Simulation summary

tetragonal TiYAl₂O₆ (P4/mmm)
functional: MACE-MPA-0 (machine-learned potential)
elastic stiffness c44: 75.56 GPa
νH: 0.281
polycrystalline P-wave velocity: 8.517 km/s
aggregate shear-wave velocity VS: 4.699 km/s
Debye temperature derived from elastic moduli: 725.1 K

trigonal ordered In₀.₇₅Ga₀.₂₅Te₀.₅Se₀.₅ (P3m1)
functional: PET-OMAD-S+D3(BJ) (machine-learned potential)
elastic stiffness c44: 9.63 GPa
νH: 0.311

Ga5P3As2 (R3m)
functional: PET-MAD-S 1.6 (machine-learned potential)
elastic stiffness c44: 40.36 GPa
νH: 0.237
theoretical Vickers hardness (Hv, empirical model): 6.895 GPa
polycrystalline P-wave velocity: 5.353 km/s
aggregate shear-wave velocity VS: 3.141 km/s
Debye temperature derived from elastic moduli: 374.5 K

Hf2SnSiO8 (I-4m2)
functional: MACE-MPA-0+D3(BJ) (machine-learned potential)
elastic stiffness c44: 36.59 GPa
νH: 0.372
polycrystalline P-wave velocity: 6.261 km/s
aggregate shear-wave velocity VS: 2.829 km/s
Debye temperature derived from elastic moduli: 413.6 K

trigonal ordered In₀.₂₅Ga₀.₇₅Te (P3m1)
functional: PET-MAD-S 1.6+D3(BJ) (machine-learned potential)
elastic stiffness c44: 10.44 GPa
νH: 0.246

rhombohedral CoAlNi₂ (R3m)
functional: PET-OMat-S (machine-learned potential)
elastic stiffness c44: 73.50 GPa
νH: 0.297
polycrystalline P-wave velocity: 6.013 km/s
aggregate shear-wave velocity VS: 3.229 km/s
Debye temperature derived from elastic moduli: 475.0 K

ZrVSi2 (R-3m)
functional: PBE
elastic stiffness c44: 82.03 GPa
direction-averaged Drude plasma frequency: 3.828 eV
intraband plasma frequency ωp (E ∥ ab): 3.983 eV
Drude plasma energy ħω_p along the c axis: 3.499 eV
ρ × λ (directional average): 11.77 10⁻¹⁶ Ω m²
ρ0λ within the basal plane: 10.65 10⁻¹⁶ Ω m²

rhombohedral ScGaAl₂O₆ (R3)
functional: MACE-MPA-0 (machine-learned potential)
elastic stiffness c44: 95.60 GPa
νH: 0.276
polycrystalline P-wave velocity: 8.537 km/s
aggregate shear-wave velocity VS: 4.752 km/s
Debye temperature derived from elastic moduli: 738.4 K

Sc2LuAlO6 (P-6m2)
functional: MACE-MPA-0 (machine-learned potential)
elastic stiffness c44: 88.58 GPa
νH: 0.321
polycrystalline P-wave velocity: 6.828 km/s
aggregate shear-wave velocity VS: 3.508 km/s
Debye temperature derived from elastic moduli: 508.6 K

tetragonal ordered Ba₀.₅Sr₀.₅NbO₃ (P4/mmm)
functional: SevenNet-l3i5 (machine-learned potential)
elastic stiffness c44: 53.10 GPa
νH: 0.311
polycrystalline P-wave velocity: 6.644 km/s
aggregate shear-wave velocity VS: 3.479 km/s
Debye temperature derived from elastic moduli: 480.5 K

fcc Ir (Fm3̄m)
functional: WC
elastic stiffness c44: 278.0 GPa
measured: C44 256 GPa (single crystal, 300 K)

ScNbN2Cl2 (P-6m2)
functional: MACE-MPA-0 (machine-learned potential)
elastic stiffness c44: 3.91 GPa

tetragonal Ta₂TiC₂Si (I4mm)
functional: MACE-MPA-0 (machine-learned potential)
elastic stiffness c44: 45.88 GPa
νH: 0.318
polycrystalline P-wave velocity: 5.631 km/s
aggregate shear-wave velocity VS: 2.909 km/s
Debye temperature derived from elastic moduli: 406.9 K

trigonal MnH₂O₂ (P3̄m1), fixed MgH₂O₂ cell
functional: LDA
elastic stiffness c44: 37.19 GPa
maximum local spin moment: 4.779 μ_B
νH: 0.323
measured: unstrained MnH2O2 (P-3m1): ordered moment 4.95 μB (for Mn, at a low temperature)

hexagonal AlWN₂ (P6₃/mmc)
functional: SevenNet-l3i5 (machine-learned potential)
elastic stiffness c44: 23.25 GPa
max. Γ phonon freq. (computed cell): 478.5 cm-1
νH: 0.426
polycrystalline P-wave velocity: 5.935 km/s
aggregate shear-wave velocity VS: 2.133 km/s
Debye temperature derived from elastic moduli: 335.8 K

bcc Mo
functional: PBEsol
elastic stiffness c44: 110.6 GPa
νH: 0.300
polycrystalline P-wave velocity: 6.607 km/s
aggregate shear-wave velocity VS: 3.530 km/s
Debye temperature derived from elastic moduli: 472.1 K
measured: C44 108.9 GPa (bcc, 298 K), Poisson's ratio 0.31 (bcc, 298 K), longitudinal speed of sound 6.47 km/s (bcc, polycrystal), transverse speed of sound 3350 m/s (bcc), Debye temperature 450 K (low-temperature value)

tetragonal Fe₂Co₃Ni₃ (P4mm)
functional: EAM (force field)
elastic stiffness c44: 107.5 GPa

AlSc2InN4 (P4/mmm)
functional: SevenNet-0 (machine-learned potential)
elastic stiffness c44: 117.6 GPa

cubic Au (Fm3̄m)
functional: AM05
elastic stiffness c44: 37.10 GPa
νH: 0.431
polycrystalline P-wave velocity: 3.267 km/s
aggregate shear-wave velocity VS: 1.137 km/s
Debye temperature derived from elastic moduli: 149.9 K
measured: C44 42 GPa (fcc), Poisson's ratio 0.425 (300 K), longitudinal speed of sound 3240 m/s (293 K, hard drawn), transverse speed of sound 1200 m/s (293 K, hard drawn), Debye temperature 170 K (approximate)

Cu3Au-type Ni₃Pt
functional: r²SCAN
elastic stiffness c44: 104.1 GPa
maximum local spin moment: 0.827 μ_B
νH: 0.324
polycrystalline P-wave velocity: 5.180 km/s
aggregate shear-wave velocity VS: 2.644 km/s
Debye temperature derived from elastic moduli: 386.3 K

rhombohedral ordered Cd₀.₈Hg₀.₂Se (R3m)
functional: PET-OMat-S (machine-learned potential)
elastic stiffness c44: 12.87 GPa

Ga5BN4P2 (P3m1)
functional: PET-OMAD-S (machine-learned potential)
elastic stiffness c44: 69.51 GPa
νH: 0.270
theoretical Vickers hardness (Hv, empirical model): 11.97 GPa
polycrystalline P-wave velocity: 6.959 km/s
aggregate shear-wave velocity VS: 3.904 km/s
Debye temperature derived from elastic moduli: 554.4 K

tetragonal KBiHf₂O₆ (P4/mmm)
functional: MACE-MPA-0 (machine-learned potential)
elastic stiffness c44: 39.87 GPa
νH: 0.328
polycrystalline P-wave velocity: 5.532 km/s
aggregate shear-wave velocity VS: 2.797 km/s
Debye temperature derived from elastic moduli: 386.7 K

half-Heusler HfPtGe
functional: PBE
elastic stiffness c44: 77.22 GPa
νH: 0.322
polycrystalline P-wave velocity: 4.298 km/s
aggregate shear-wave velocity VS: 2.201 km/s
Debye temperature derived from elastic moduli: 272.2 K